Calculated properties

PBEsol run on ordered PdGe0.5Si0.5 [Pmn21, no. 31] finished: formation energy = -0.56 eV/atom
MS2 run on Ga8Te3SeS4, sheet (remark: doubtful: it includes the strain energy of another functional's geometry) finished: formation energy = -0.48 eV/atom
PBE+D3(BJ) run on β-molybdenum ditelluride, two-dimensional crystal, 1-layer-thick film finished: formation energy = -0.12 eV/atom
AM05 run on CaMgTe2 [P3m1, no. 156] (remark: doubtful: it includes the strain energy of another functional's geometry) finished: formation energy = -1.05 eV/atom
LDA run on Al3P2As [P3m1, no. 156] (remark: doubtful: it includes the strain energy of another functional's geometry) finished: formation energy = -0.55 eV/atom
PBEsol run on TiCu [P-6m2, no. 187] (remark: doubtful: it includes the strain energy of another functional's geometry) finished: formation energy = 0.11 eV/atom; vs lab value: TiCu (P4/nmm): formation enthalpy -22.25 kJ/mol (calorimetry)
PBEsol run on CoCu [C2/m, no. 12] finished: formation energy = 0.16 eV/atom
PBE+D3(BJ) run on rhombohedral bismuth selenide [R-3m, no. 166], two-dimensional crystal, 1-layer-thick film finished: formation energy = -0.33 eV/atom
PET-MAD-S 1.6 (machine-learned potential) run on ScSnSbTe4 [R3m, no. 160] (remark: doubtful: it includes the strain energy of another functional's geometry) finished: formation energy = -0.63 eV/atom
LDA run on hafnium ditelluride [P-3m1, no. 164], two-dimensional crystal, 1-layer-thick film (remark: doubtful: it includes the strain energy of another functional's geometry) finished: formation energy = -0.73 eV/atom
PBEsol run on In4AlSb5 [R3m] finished: formation energy = -0.07 eV/atom
PBEsol run on vacancy-ordered double perovskite rubidium hexachlorostannate finished: formation energy = -1.56 eV/atom; vs lab value: formation enthalpy -1529 kJ/mol (powder, 298 K, solution calorimetry)
LDA run on rutile tin dioxide (remark: doubtful: it includes the strain energy of another functional's geometry) finished: formation energy = -2.03 eV/atom; vs lab value: formation enthalpy -580 kJ/mol (rutile)
LDA run on W4S3Se4Te [Cm, no. 8] finished: formation energy = -0.65 eV/atom
LDA run on lanthanum tritelluride [Cmcm, no. 63], two-dimensional crystal, 1-layer-thick film finished: formation energy = -1.07 eV/atom
LDA run on Ge9Sn2Si [Cm, no. 8] finished: formation energy = 0.03 eV/atom
PBEsol run on ScOs2 [P63/mmc] finished: formation energy = -0.37 eV/atom
AM05 run on In2Al3Ga3As8 [C2, no. 5] (remark: doubtful: it includes the strain energy of another functional's geometry) finished: formation energy = -0.31 eV/atom
RPBE run on Mg4SnSiO8 [F-43m] (remark: doubtful: it includes the strain energy of another functional's geometry) finished: formation energy = -2.29 eV/atom
LDA run on CrVO4-type indium phosphate (remark: doubtful: it includes the strain energy of another functional's geometry) finished: formation energy = -2.31 eV/atom
PBEsol run on ZnCd3Te3Se [R3m] finished: formation energy = -0.30 eV/atom
PBEsol run on SnPI [Cm] finished: formation energy = -0.08 eV/atom
PBEsol run on In2AlGaAs3Sb [Pm, no. 6] finished: formation energy = -0.21 eV/atom
r2SCAN run on Pt7Au [Fm-3m] finished: formation energy = 0.03 eV/atom
PBEsol run on Pt2Ni3 [C2/m, no. 12] finished: formation energy = -0.07 eV/atom
PBE+D2 run on VMoCo2Ni2 [C2, no. 5] (remark: doubtful: it includes the strain energy of another functional's geometry) finished: formation energy = -0.05 eV/atom
PBEsol run on RuCoSi2 [P21, no. 4] finished: formation energy = -0.67 eV/atom
PBEsol run on A15 Mo3Al [Pm-3n, no. 223] finished: formation energy = -0.24 eV/atom
PET-OMat-S (machine-learned potential) run on spinel copper cobalt sulfide finished: formation energy = -0.43 eV/atom
PET-OMat-S+D3(BJ) (machine-learned potential) run on Hf3ZrSe8 [C2/m], sheet, 1 layer finished: formation energy = -1.23 eV/atom
WC run on WGeSi [P4/mmm, no. 123] (remark: doubtful: it includes the strain energy of another functional's geometry) finished: formation energy = -0.19 eV/atom
PBE run on TaSiC2 [P63mc] (remark: doubtful: it includes the strain energy of another functional's geometry) finished: formation energy = 0.08 eV/atom